First-principles data

Task: estimate the PBE+D3 result for α-boron (under 10 GPa pressure).
Answer: computed E$_{g}$ 1.21 eV
Experiment gives B (phase not stated) at ambient pressure a band gap of 1.5 eV (approximate).

Q: What does HSE03 give for cubic PdSiTi [F$\bar{4}$3m]?
A: The computed E$_{g}$ is 0.99 eV.

Q: What does HSE give for rhombohedral BaTiO3 [R3m] (at 2.5 GPa)?
A: The computed E$_{g}$ is 3.57 eV.
In the lab, BaTiO3 (perovskite, P4mm) at ambient pressure shows a band gap of 3.3 eV (approximate).

Q: What does r²SCAN give for PtAg [R-3m] (on the lattice of PtCu)?
A: The computed E$_{g}$ is 0.00 eV.

Q: What does rVV10 give for rhombohedral KS$_{2}$Y [R$\bar{3}$m]?
A: The computed E$_{g}$ is 2.25 eV.
In the lab, KS2Y (R-3m) shows a band gap of 4.01 eV (doped, band edge in photoluminescence excitation).

Q: What does r²SCAN give for B2 cesium bromide?
A: The computed E$_{g}$ is 5.17 eV.
Experiment gives it a band gap of 7.3 eV.

Task: estimate the HSE06@PBE result for tetragonal FINa$_{2}$ [P4/mmm].
Answer: computed E$_{g}$ 5.06 eV

Q: What does HSE give for cubic boron arsenide [F$\bar{4}$3m] (biaxially strained by +2.4% in the (111) plane)?
A: The computed E$_{g}$ is 1.78 eV.
Experiment gives unstrained BAs (cubic, F-43m) a band gap of 1.81 eV.

Task: estimate the LDA result for B1 silver bromide.
Answer: computed E$_{g}$ 0.36 eV
In the lab, it shows a band gap of 2.6 eV (optical excitation energy).

Task: estimate the TPSS result for tetragonal InN$_{3}$Sc$_{2}$ [I4/mmm].
Answer: computed E$_{g}$ 0.55 eV

Q: What does GGA-PBEsol give for beta-cristobalite SiO2 [I-42d] (at 2 GPa)?
A: The computed E$_{g}$ is 6.08 eV.
Measurements on SiO2 (amorphous, fused silica) at ambient pressure find a band gap of 8.9 eV.

Task: estimate the GGA-PBE result for hexagonal CuPt [P$\bar{6}$m2].
Answer: computed E$_{g}$ 0.00 eV

Task: estimate the GW (G₀W₀@PBEsol) result for 3C-SiC [F-43m].
Answer: computed E$_{g}$ 2.23 eV
As measured, it has a band gap of 2.2 eV (3C, bulk).

Task: estimate the HSE06@PBE result for trigonal ordered ZnS$_{0.5}$Se$_{0.5}$ [P3m1] (-1.5% (0001) biaxial strain, out-of-plane dimension fixed).
Answer: computed E$_{g}$ 2.72 eV

Task: estimate the r²SCAN+D3(BJ) result for cubic zinc selenide (under 2 GPa pressure).
Answer: computed E$_{g}$ 2.06 eV
Measurements on ZnSe (F-43m) find a band gap of 2.7 eV (p-type).

Task: estimate the HSE result for zinc-blende ZnS (+3% (001) biaxial strain, out-of-plane dimension fixed).
Answer: computed E$_{g}$ 3.14 eV
Experiment gives unstrained ZnS (cubic, F-43m) a band gap of 3.67 eV (298 K).